Simulation summary

At the r²SCAN+SOC level, MoSi$_2$ (P4/mmm, tetragonal) shows an electronic DOS in a window of about ±0.2 eV centered on the Fermi energy of 0.582 states/eV per atom. According to DFT-LDA, SnGeSi$_4$ (Imm2, orthorhombic) has a heat of formation of 0.09 eV/atom. At the GW (G0W0@PBEsol) level, Ag$_3$AlGa$_2$O$_6$ (C2/m, monoclinic) (under uniaxial strain of +2% in the [001] direction) shows a calculated energy gap of 2.03 eV. According to r2SCAN meta-GGA, AuCuF$_6$ (R$\bar{3}$, rhombohedral) has an atomic volume of 14.0 Å3/atom. At the optB88-vdW level, orthorhombic SnSe (Pnma, orthorhombic) (applied [010]–[100] shear of +2.25%) shows a lowest Γ-point phonon frequency excluding acoustic modes (imaginary reported as negative) of 14.28 1/cm. At the r²SCAN+SOC level, NbMoGe$_4$ (C2/m, monoclinic) shows an atomic volume of 15.6 Å3/atom. Measurements on MgZnO2 (alloy, P63mc) find a band gap of 4.5 eV (film). At the HSE06 hybrid DFT level, MgZnO2 (R-3m) shows a calculated lowest direct bandgap of 4.776 eV. At the r2SCAN meta-GGA level, BaSrH$_3$I (C2/m, monoclinic) (in the BaSrH$_3$Br lattice) shows an average nearest-neighbor distance of 2.656 Å and an average distance from the I site to its 14 nearest neighbors of 3.539 Å.